At the SevenNet-l3i5 (machine-learned potential) level, Ag$_2$AuInPd (space group No. 160) (remark: without LO-TO splitting) shows a maximum zone-center phonon frequency (no LO-TO splitting) of 183 cm⁻¹.

At the r²SCAN level, MoN$_2$V (space group No. 25) shows a volume of 9.3 Å³ per atom.

At the MACE-MPA-0 (machine-learned potential) level, Mn$_2$Ni$_6$Pd$_3$Pt (space group No. 25) shows a volume of 13.0 Å³ per atom.

Experiment gives Cd0.5Zn0.5S0.5Se0.5 (wurtzite, P63mc) a band gap of 2.43 eV (film, 300 K, optical transmission). According to HSEsol, CdSSeZn (space group No. 187) has a computed direct band gap of 2.092 eV.

According to HSE06, CsAlSiO4 (space group Pna21) (+2.4% shear strain between [010] and [001]) has a computed band gap of 6.44 eV.

At the HSE06 level, CCo$_4$Fe$_4$N (space group No. 123) shows a maximum local spin moment of 2.837 Bohr magnetons.

At the PBEsol level, Ba$_2$O$_6$PTa (space group No. 123) shows an E$_{form}$ of -2.58 eV atom⁻¹.

At the PBE level, GeN$_4$Sn$_2$ (space group No. 11) shows a volume of 15.6 Å³ per atom.

At the PBE level, MnO$_4$TiZn (space group No. 74) (under uniaxial strain of -1.5% in the [001] direction) shows an a-axis length of 6.025 angstrom, a b-axis lattice constant of 6.059 angstrom, a lattice parameter c of 8.687 angstrom, a crystallographic density D$_x$ of 4.864 g/cm3, an avg. NN distance r$_{NN}$ of 2.009 angstrom and a shortest O–neighbor distance in the first coordination shell of 1.980 angstrom.

At the rVV10 level, CuO$_2$Sn (space group No. 99) (remark: without LO-TO splitting) shows a maximum zone-center phonon frequency (no LO-TO splitting) of 509 cm⁻¹.

At the PBEsol level, Cl$_4$Fe$_3$Ga$_3$N$_4$ (space group No. 44) (+1.6% (001) biaxial strain) shows a distance from N to its farthest first-shell neighbor of 2.035 angstrom and a strain along the (001) plane normal of -1.854 %.

At the PBE level, GeSi3 (space group Cm) (+1.5% uniaxial strain along [100]) shows a harmonic mean of the directional hole effective masses of 0.181 m_0.